Simulation summary

formula  space group  method  result  experimental value
antiperovskite Ni3ZnN  -  phonons alone in r2SCAN, at 300 K  mean free path of electrons at 300 K in r2SCAN 3.3 nm  -
trigonal Pd2GaAl2  P-3m1  GGA-PBE  magnetic moment 0.00 μB/atom  -
tetragonal Cs2CrF6  I4/mmm  r2SCAN+rVV10  volume 19.1 Å³/atom  Cs2CrF6 (Fm-3m): volume = 20.40 Å³/atom (diffraction)
triclinic NaHTeO3  P-1  HSE  electronic permittivity 2.58; lowest optical vibration at Γ 55 cm⁻¹; highest vibration at Γ, with the longitudinal shift 3090 cm⁻¹  -
monoclinic Na2ZnGeS4  Pc  r²SCAN  density 2.80 g/cm³; energy above competing phases 20 meV/atom; cohesive energy 3.39 eV/atom  -
monoclinic Rb2H(OH)  Cm  an optimally tuned hybrid with spin-orbit coupling  calculated band gap 6.53 eV  -
monoclinic ordered Rb0.5K0.5GeCl3  P2_1/c  r2SCAN+rVV10  calculated band gap 3.82 eV  -
Ca5Ge5H2Br14  P3m1  vdW-DF-cx  calculated band gap 0.34 eV  -
cubic TbNi2Pb  Fm-3m  r²SCAN  formation energy -0.25 eV/atom  -
trigonal SnSiP  P-3m1  r²SCAN  root-mean-square Fermi velocity 10.07 10⁵ m/s; difference between the highest and the lowest plasma frequency in r2SCAN 3.59 eV  -
monoclinic BiTaOF6  P2_1  r²SCAN  calculated band gap 4.75 eV  -
tetragonal sodium metagallate (NaGaO2)  I-42d  HSE  volume 13.0 Å³/atom  NaGaO2 (Pna21): volume = 13.12 Å³/atom (diffraction)